{"compound": "strontium hafnate", "space_group": "Pnma", "method": "r²SCAN+rVV10", "formation energy [eV per atom]": -3.71, "lab value": "formation enthalpy = -426.26 kcal/mol, or -3.6969 eV/atom (298 K)"}
{"compound": "CoRh2Sn", "space_group": "I4/mmm", "method": "DFT-r2SCAN", "formation energy [eV per atom]": -0.26}
{"compound": "LiCoSbO4", "space_group": "P21/m", "method": "r²SCAN+U", "density [g/cm³]": 4.99, "energy above competing phases [meV/atom]": 71}
{"compound": "trivanadium pentoxide", "space_group": "Cc", "method": "r²SCAN+U", "density [g/cm³]": 4.69, "lab value": "V3O5 (low-temperature phase, P2/c): density = 4.72 g/cm³ (298 K, calculated from X-ray cell)"}
{"compound": "Cr3IrO8", "space_group": "Cmmm", "system": "double counting: following, kelvin: 600", "method": "PBEsol+DMFT at 600 K, paramagnetic", "paramagnet's gap by DMFT [eV]": 0.0, "paramagnet's largest lasting local moment along one axis by DMFT [μB]": 2.7, "largest instantaneous local moment along one axis by DMFT [μB]": 2.94}
{"compound": "YIrGa2", "space_group": "Cmcm", "method": "DFT-r2SCAN", "formation energy [eV per atom]": -0.83}
{"compound": "ferric arsenate", "space_group": "Cmcm", "method": "r²SCANh", "calculated least direct gap [eV]": 2.98, "density [g/cm³]": 4.66, "lab value": "FeAsO4 (monoclinic, P21/c): density = 4.32 g/cm³ (single crystal, specific gravity)"}
{"compound": "MgNaSb", "space_group": "P4/nmm", "method": "an optimally tuned hybrid (PBE-based)", "tuned share of exact exchange at short range [%]": 32.5, "spread of the Wannier function that it's tuned on [Å²]": 3.66}
{"compound": "B2CsO6Ta", "space_group": "Pmn2_1", "system": "gap: HSE06", "method": "the Bethe-Salpeter equation (on r²SCAN's bands)", "binding energy of the lowest singlet exciton by the Bethe-Salpeter equation [eV]": 0.968, "height of the first bright exciton above the lowest singlet [meV]": 216, "total oscillator strength of the first bright exciton [per nm³]": 0.20, "best-polarised oscillator strength of the first bright exciton [per nm³]": 0.6, "height of the lowest singlet exciton above the lowest triplet [meV]": 257.6}
{"compound": "divanadium nitride", "space_group": "Pnnm", "method": "DFT-PBEsol", "density [g/cm³]": 6.33, "states at Fermi level [per eV per atom]": 0.61, "lab value": "V2N (P-31m): density = 5.99 g/cm³"}
{"compound": "CaMn3TiO8", "space_group": "Cm", "method": "DFT-r2SCAN", "density [g/cm³]": 4.35, "energy above competing phases [meV/atom]": 44, "cohesive energy [eV/atom]": 5.57}
{"compound": "BeF2", "space_group": "I-43m", "method": "DFT-PBE", "net magnetic moment [μB per atom]": 0.00}
{"compound": "FeTiO3", "space_group": "P1", "method": "r²SCAN+U", "remark": "the magnetic order is undecided", "net magnetic moment [μB per atom]": 0.30}
{"compound": "Sm2Ti2O5S2", "space_group": "I4/mmm", "method": "DFT-HSE06", "remark": "4f levels left out", "calculated least direct gap [eV]": 1.92, "lab value": "band gap = 2.13 eV"}
{"compound": "AgCuF6Li2", "space_group": "R-3", "method": "DFT-r2SCAN", "density [g/cm³]": 4.35, "energy above competing phases [meV/atom]": 34, "cohesive energy [eV/atom]": 3.71}
{"compound": "BaCe3Cl4O4", "space_group": "P4mm", "method": "r²SCAN+D3", "formation energy [eV per atom]": -3.36}
{"compound": "Be2N2Zn", "space_group": "Amm2", "method": "DFT-HSE06", "formation energy [eV per atom]": -0.72}
{"compound": "Cd6ThU", "space_group": "P-6m2", "method": "DFT-PBE", "largest atomic moment [μB]": 2.62, "magnetisation [T]": 0.00, "size of the spin polarisation at Fermi level [%]": 0.0, "lead of parallel spins over the best other order [meV per magnetic atom]": -79}
{"compound": "AlEu2O6Ta", "space_group": "Fm-3m", "method": "DFT-r2SCAN", "largest atomic moment [μB]": 6.79, "magnetisation [T]": 1.39, "lead of parallel spins over the best other order [meV per magnetic atom]": 4}
{"compound": "AsCuMg", "space_group": "P4/nmm", "method": "r²SCAN+rVV10", "volume [Å³ per atom]": 16.2, "lab value": "volume = 16.31 Å³/atom (diffraction)"}
{"compound": "Mg4P4Si", "space_group": "P-43m", "method": "DFT-r2SCAN", "volume [Å³ per atom]": 21.0}
{"compound": "RbMgCl3", "space_group": "P63/mmc", "method": "DFT-HSE06", "calculated least direct gap [eV]": 6.45}
{"compound": "half-Heusler MnPdSb", "space_group": "F-43m", "method": "r²SCAN+rVV10", "volume [Å³ per atom]": 19.7, "lab value": "volume = 20.16 Å³/atom (diffraction)"}
{"compound": "Br5CsRa2", "space_group": "I4/mcm", "method": "DFT-HSE06", "calculated band gap [eV]": 5.43}